compound  space group  system  functional  remark  volume [Å3/atom]  observed
V2Se5  I4/mmm, #139  at 4 GPa  r2SCAN  -  31.3  -
Cu3TaAs2I2  Cmm2, #35  -  PBEsol  -  23.8  -
Mg6ZnS7  R-3m  -2% uniaxial strain along [0001]  PET-OMat-S+D3(BJ) (machine-learned potential)  -  16.8  -
ZrCu  Pm-3m  -1.5% biaxial strain in the (001) plane  PBE  -  17.4  -
ordered Ga0.5Al0.5N  P3m1, #156  ordered, space group P3m1, 50% unlike pairs  PBE  -  11.2  -
Pt2CuAl2  P3m1  -  MACE-MPA-0 (machine-learned potential)  -  16.1  -
Co2CS  Pmn21, #31  -0.5% (010) biaxial strain  SevenNet-l3i5 (machine-learned potential)  doubtful: it relaxed to a cell whose proportions differ from the given one's by over 8%  11.0  -
Cd4SSe2Te  Pm  -  PBE  -  30.4  -
hcp Ni  -  +0.8% uniaxial deformation along [1-100]  LDA  -  10.1  unstrained Ni (Fm-3m): volume 10.94 Å³/atom (293 K, diffraction)
MgZn3Sn2Si2N8  C2, #5  -  PBE  -  12.2  -
In3GaTe3Se  Immm, #71  +2.4% uniaxial deformation along [100]  PBEsol  -  27.5  -
Sc2GaAlO6  P-6m2, #187  -2.25% uniaxial deformation along [1-100]  r2SCAN  -  10.6  -